SnBa [#63] by DFT (LDA) → volume 37 Å³/atom [lab value: volume = 38.53 Å³/atom (diffraction)]